Computed values

At the r2SCAN+D3(BJ) level, In₂SeS [R3m] shows a volume per atom of 28 Å³/atom.

According to GFN1-xTB (tight binding), WTiMoS6 [P3m1] (remark: doubtful: it relaxed to a cell whose proportions differ from the given one's by over 8%) has a volume per atom of 17 Å³/atom.

At the DFT-PBEsol level, VCo2Ga [P4/mmm] (P4/mmm order with 67% unlike pairs) shows a volume per atom of 12 Å³/atom. In experiments on VCo2Ga (Fm-3m), the volume is 12.08 Å³/atom (diffraction).

At the PET-MAD-S 1.6 (machine-learned potential) level, ZrIrNiSn [R3m] (uniaxial [11-20] strain of +2.4%) shows a volume per atom of 17 Å³/atom.

According to DFT-PBEsol, PbHgTe₂ [C2] has a volume per atom of 30 Å³/atom.

At the PET-OMat-S (machine-learned potential) level, BaFe₂Se₄ [I4/m] (remark: not the ground state) shows a volume per atom of 25 Å³/atom.

At the PET-OMat-S (machine-learned potential) level, Ga₆AlPSb₆ [Imm2] (under biaxial strain of -2% in the (001) plane) shows a volume per atom of 28 Å³/atom.

At the DFT-HSE06 level, Mg₂MoInO₆ [R3] (under biaxial strain of +2% in the (0001) plane) shows a volume per atom of 11 Å³/atom.

At the DFT-r2SCAN level, Ta₂V₄FeIr [Pm] shows a volume per atom of 14 Å³/atom.

At the DFT-PBEsol level, Ag2AuSn [P4/mmm] shows a volume per atom of 18 Å³/atom.

At the MACE-MPA-0 (machine-learned potential) level, Ti5C4N [Immm] (+2.25% biaxial strain in the (010) plane) shows a volume per atom of 10 Å³/atom.

According to SevenNet-0 (machine-learned potential), Mn₅Fe [Amm2] has a volume per atom of 11 Å³/atom.